First-principles data

Q: What does DFT-r2SCAN give for AuMn2Zn in I-4m2 (remark: not the ground state; without LO-TO splitting)?
A: The top optical phonon is 225 cm-1.

Task: estimate the DFT-HSE06 result for PtPbBiO6 in P312 (ε_biax = +2.4% in the (0001) plane) (remark: without LO-TO splitting).
Answer: top optical phonon 571 cm-1

Q: What does DFT-PBEsol give for MoPd5 in P-62m (remark: without LO-TO splitting)?
A: The top optical phonon is 234 cm-1.

Task: estimate the DFT-PBEsol result for In3Ga2P4Sb in Cm (+2.25% shear strain between [100] and [010]) (remark: without LO-TO splitting).
Answer: top optical phonon 353 cm-1

Task: estimate the DFT-HSE06 result for Cd3SnSeTe3 in R3m (using the Cd3ZnSeTe3 cell parameters) (remark: without LO-TO splitting).
Answer: top optical phonon 184 cm-1

Task: estimate the MACE-MPA-0 (machine-learned potential) result for Al2PSb in R3m (uniaxial strain ε = +2.25% along [0001]) (remark: without LO-TO splitting).
Answer: top optical phonon 406 cm-1

Task: estimate the DFT-r2SCAN result for Hf2Ni in I4/mcm (remark: without LO-TO splitting).
Answer: top optical phonon 212 cm-1

Q: What does vdW-DF3-opt2 give for cubic BaSi2 (uniaxial strain ε = +1% along [001]) (remark: without LO-TO splitting)?
A: The top optical phonon is 354 cm-1.
When BaSi2 (orthorhombic, Pnma) is measured, the highest zone-centre phonon is 486 cm⁻¹ (film, Raman microscopy).